Simulation summary

DFT-r2SCAN gives L10 NiPt a net magnetization of 0.63 μB/atom. In experiments on Ni0.5Pt0.5 (alloy, Fm-3m), the saturation moment per atom is 0.22 μB (average moment per atom). SevenNet-0 (machine-learned potential) predicts that Ba$_3$O$_7$Sn$_2$ (I4/mmm, #139) has a stiffness matrix element C44 of 47.16 GPa, a Poisson's ratio (Voigt–Reuss–Hill average) of 0.273, a longitudinal wave speed c$_L$ in a polycrystal of 5.269 km/s, a transverse elastic wave velocity in the polycrystal of 2.944 km/s and an elastic Debye temperature θ$_D$ of 386.4 K. DFT-PBE predicts that YNbO4 (P2/c) (+1.5% biaxial strain in the (010) plane) has a first-shell O bond distance (max.) of 1.985 angstrom and a lattice strain Δd/d$_0$ of the (010) planes of -1.494 %. PBE+D3(BJ) predicts that BiLiO$_2$ (R$\bar{3}$m, #166) (remark: doubtful: the cell is unstable against strain in DFT) has a stiffness matrix element C44 of 26.68 GPa. LAK predicts that L12 NbZn$_3$ (Pm$\bar{3}$m, #221) has an atomic volume of 15.8 Å^3/atom. In the lab, it shows a volume of 15.22 Å³/atom (diffraction). PBE0@PBE predicts that GeO$_8$Si$_2$Zr (P3m1, #156) has a calculated direct gap E$_g$,dir of 6.699 eV. DFT-r2SCAN predicts that AsIn$_2$N (R3m, #160) ((0001) plane strained biaxially by -1%) has a density of states N(E) averaged over approximately E$_F$ ± 0.2 eV of 0.162 states/eV per atom, an average Fermi velocity of 3.924 10⁵ m/s, an E$_{strained}$ − E$_{unstrained}$ of 1.815 meV atom⁻¹ and an average in-plane normal stress (+ tensile, − compressive) of -1.442 GPa. DFT-PBE predicts that TlCoSb (Pna21) has an atomic volume of 21.8 Å^3/atom. DFT-PBEsol predicts that As$_6$In$_7$P (R3, #146) ((11$\bar{2}$0) plane strained biaxially by +3%) has an atomic volume of 28.8 Å^3/atom. SevenNet-0 (machine-learned potential) predicts that CSi$_3$ (P3m1, #156) ((0001) plane strained biaxially by +2.4%) (remark: doubtful: it relaxed to a cell whose proportions differ from the given one's by over 8%) has an atomic volume of 14.6 Å^3/atom. DFT-PBE predicts that MoSi$_4$Ti$_2$Zr (Pm, #6) (ε_[100] = +3.6%, uniaxial) has a lattice constant a of 5.242 angstrom, a unit cell dimension b of 3.666 angstrom, a unit cell dimension c of 6.529 angstrom, a crystal density of 5.233 g cm⁻³, an average nearest-neighbor distance of 2.516 angstrom and a shortest Si–neighbor distance in the first coordination shell of 2.413 angstrom. DFT-PBE predicts that Cr$_2$O$_4$Zn (I4$_1$/amd, #141) has an electron effective mass m* of 0.88 m0.